First-principles data

ZnCdSSe (R3m, No. 160) ((0001) biaxial strain, ε = -0.5%) was studied in HSE06@PBE, where its theoretical Eg (direct) equals 1.512 eV. As measured, Cd0.5Zn0.5S0.5Se0.5 (wurtzite, P63mc) has a band gap of 2.45 eV (film, 300 K, optical transmission).